Compound; Space group; Case; Method; Remark; Volume [Å³/atom]; measured
TaLi3O4; #31; -; SCAN+rVV10; -; 11; TaLi3O4 (C2/c): volume = 9.43 Å³/atom (293 K, diffraction)
NbZnAgO4; #5; ordered C2 structure; MACE-MPA-0 (machine-learned potential); -; 14; -
AlMg3Ba4; #123; -; DFT-PBEsol; -; 37; -
Ta8Co; I4/mmm; -3% biaxial strain in the (001) plane; DFT-HSE06; -; 17; -
InFe4Ti; #216; +0.8% equibiaxial strain in (111); DFT (LDA); doubtful; 12; -
PtSSe; #156; at 3 GPa; rev-vdW-DF2; -; 18; -
MgB4; #62; +2.4% equibiaxial strain in (100); DFT-r2SCAN; -; 9; unstrained MgB4 (Pnma): volume = 9.04 Å³/atom (diffraction)
Al7AsSb6; I-4m2; -; DFT-PBEsol; -; 28; -
MnHf6AsP; #174; AFM, alternating (10-10) planes; DFT-PBEsol; -; 18; -
SnAl2O4; Cmcm; -; DFT-PBEsol; -; 10; -
GaInAsSb; #123; at 0.5 GPa; DFT-r2SCAN; -; 23; -
TaFeNi2; P4/mmm; -; DFT-PBEsol; -; 12; -
inverse perovskite InLa3N; -; +4.5% equibiaxial strain in (001); AM05; -; 28; unstrained InLa3N (Pm-3m): volume = 26.96 Å³/atom (diffraction)
beta-KrF2; -; at 8 GPa; PET-OMat-S+D3(BJ) (machine-learned potential); -; 16; -
ZnSbAs; #156; -; optPBE-vdW; -; 23; -
β-O; #166; +2% equibiaxial strain in (0001); SevenNet-0+D3(BJ) (machine-learned potential); doubtful: it relaxed to a cell whose proportions differ from the given one's by over 8%; 20; -
C3H3BrN2O3; P21/m; +1% biaxial strain in the (100) plane; r2SCAN+D3(BJ); -; 12; -
HfIn2Br5I; #107; -; r2SCAN+rVV10; -; 34; -
HfO; #189; -; DFT-PBEsol; -; 12; -
AgSc5Se8; #82; -; BEEF-vdW; -; 24; -
Ga3Ru8V4Si; #47; [010] axis strained uniaxially by -1%; PET-OMat-S (machine-learned potential); -; 13; -
Ti7Te; #225; at 12 GPa; DFT-r2SCAN; -; 16; -
TiCaF6; #225; +1% equibiaxial strain in (001); PET-MAD-S 1.6 (machine-learned potential); -; 18; unstrained TiCaF6 (R-3m): volume = 16.99 Å³/atom (diffraction)
Pd12Mn3Mo; #123; at 3 GPa; PET-OMat-S (machine-learned potential); -; 15; -